DFT results

C₁₆H₂₈AgN₂O₂ (C2/c) was studied in rVV10, where its formation energy from the elements equals -0.2 eV/atom.

MoNi₂Ga (P4/mmm) was studied in MACE-MPA-0 (machine-learned potential), where its formation energy from the elements equals -0.2 eV/atom.

Within rVV10, C12H16Cl4N2O6Pt (P-1) (at 8 GPa) (remark: doubtful: the cell isn't fully relaxed; without LO-TO splitting) is found to have a highest Γ-point phonon frequency of 3535 1/cm.

Within DFT-HSE06, In7AlAs2Sb6 (Pm) is found to have a theoretical bandgap energy of 0.2 eV.

MoH3F3 (R3m) was studied in GW (G0W0@PBE), where its theoretical minimum direct energy gap equals 5.073 eV.

Within PET-OMat-S (machine-learned potential), Pt₃S₃TeSe₂ (Cm) ((001) in-plane biaxial strain of -0.8%) (remark: doubtful: it relaxed to a cell whose proportions differ from the given one's by over 8%) is found to have a cell volume per atom of 22 Å^3/atom.

BeHg2Te3 (Cmc21) was studied in PET-OMAD-S+D3(BJ) (machine-learned potential), where its Hill-averaged shear modulus GH equals 18.63 GPa, its aggregate Young's modulus Y (VRH) equals 49.81 GPa, its ν (Hill average) equals 0.337, its longitudinal wave velocity of the polycrystalline aggregate equals 3.132 km s⁻¹, its transverse acoustic velocity vT in polycrystalline form equals 1.555 km s⁻¹ and its Debye temperature ΘD from the average sound velocity equals 170.1 K.

Within DFT-r2SCAN, NbMo3Co3 (P-6m2) (-1.5% uniaxial strain along [11-20]) is found to have a unit cell dimension c of 4.767 Å, a ρ_calc of 9.921 g/cm^3, a mean distance to the closest neighbouring atom of 2.450 Å, a d_min(Nb–first shell) of 2.730 Å, a maximum first-shell bond length around niobium of 3.008 Å and an average strain perpendicular to the loading direction of 0.411 %.

Zn₃In₂Se₆ (R3) (under uniaxial strain of +1.5% in the [11-20] direction) was studied in DFT-PBEsol, where its cell volume per atom equals 25 Å^3/atom.

tetragonal WO3 (P4/ncc) was studied in DFT-PBEsol (remark: doubtful: the cell's symmetry or starting geometry may have kept it from a lower structure), where its lattice constant a equals 5.337 Å, its unit cell dimension c equals 7.828 Å, its ρ_calc equals 6.907 g/cm^3 and its mean distance to the closest neighbouring atom equals 1.837 Å. In experiments on it, a = 5.288, c = 7.863 Å (diffraction). In experiments on WO3 (P21/c), the density is 7.16 g/cm³ (specific gravity).

Ba₃SnS₄ (Pmm2) was studied in GAM, where its CBM effective mass equals 0.76 m_0.

Within DFT-r2SCAN, Sb6TeSe3 (Pm) (+1.2% biaxial strain in the (100) plane) is found to have a lattice constant a of 7.184 Å, a b of 4.228 Å, a unit cell dimension c of 10.46 Å, a ρ_calc of 6.048 g/cm^3, a mean distance to the closest neighbouring atom of 2.885 Å and a d_min(Se–first shell) of 2.801 Å.

Within DFT-PBEsol, TaIr (Cmcm) is found to have a bulk elastic modulus of 282 GPa.

InPbBi (Cm) was studied in PET-OMAD-S (machine-learned potential), where its Hill-averaged shear modulus GH equals 16.40 GPa, its aggregate Young's modulus Y (VRH) equals 43.66 GPa, its ν (Hill average) equals 0.331, its longitudinal wave velocity of the polycrystalline aggregate equals 2.570 km s⁻¹, its transverse acoustic velocity vT in polycrystalline form equals 1.291 km s⁻¹ and its Debye temperature ΘD from the average sound velocity equals 138.9 K.

CrBiO₃ (Pm-3m) (at the lattice parameters of TiBiO₃) was studied in r2SCAN+rVV10, where its magnetization M equals 0.6 Bohr magnetons per atom. In the lab, unstrained CrBiO3 (C2/c) shows a saturation moment per atom of 0.01 μB (in a saturating field, approximate weak net moment of antiferromagnet, below 120 K).

Within DFT-r2SCAN, Ni (Fm-3m) is found to have a magnetization M of 0.7 Bohr magnetons per atom. In experiments on it, the saturation moment per atom is 0.616 μB (near 0 K).

HfTiCoSi2 (I-4m2) was studied in DFT-PBEsol, where its formation energy from the elements equals -0.3 eV/atom.

Within DFT-r2SCAN, RbBrI₆ (R-3m) (remark: doubtful) is found to have a median energy of optical transitions of 3.101 eV.

Within HSE06+D3, POI₃ (Pmn2₁) (under uniaxial strain of +1.5% in the [001] direction) (remark: doubtful: the differences between the cells may be largely numerical noise or rounding) is found to have a theoretical bandgap energy of 3.2 eV.

Ti₃Ag₂Al (P4/mmm) was studied in PET-OMat-S (machine-learned potential), where its cell volume per atom equals 17 Å^3/atom.

Ba₂PdNiSb₂ (P-6m2) was studied in HSE12, where its theoretical bandgap energy equals 0.0 eV.

Within LAK, Ga₄Al₃N₂As₅ (Imm2) (remark: doubtful: it includes the strain energy of another functional's geometry) is found to have a formation energy from the elements of -0.4 eV/atom.

Within HSE06+D3, SrSb2O4 (R-3m) is found to have a cell volume per atom of 18 Å^3/atom.

IrCu5 (R32) was studied in DFT-r2SCAN, where its cell volume per atom equals 12 Å^3/atom.

TaNb11 (Immm) was studied in MGGAC, where its DOS within ~0.4 eV of EF equals 1.389 states/eV per atom.

Within rev-vdW-DF2, AlB₃N₂As₂ (P-6m2) is found to have a cell volume per atom of 15 Å^3/atom.

Within DFT-r2SCAN, UPSe (P4/nmm) is found to have a bulk elastic modulus of 86 GPa.

Within DFT-r2SCAN, Ga₄Al₃NAs₆ (R3m) is found to have a cell volume per atom of 21 Å^3/atom.

Co₂NiGeSi₂ (P4/mmm) was studied in DFT (LDA), where its magnetization M equals 0.1 Bohr magnetons per atom.

V₄MoSi₃ (Cmmm) (at a pressure of 2 GPa) was studied in DFT-r2SCAN (remark: doubtful), where its unit cell dimension c equals 3.466 Å.

Within PET-OMat-S (machine-learned potential), NbNi (Pmma) (under uniaxial strain of +2.4% in the [001] direction) is found to have a cell volume per atom of 15 Å^3/atom.

Within RPA@r2SCAN, HfPt₂S₃Se₃ (P3m1) is found to have a formation energy from the elements of -0.8 eV/atom.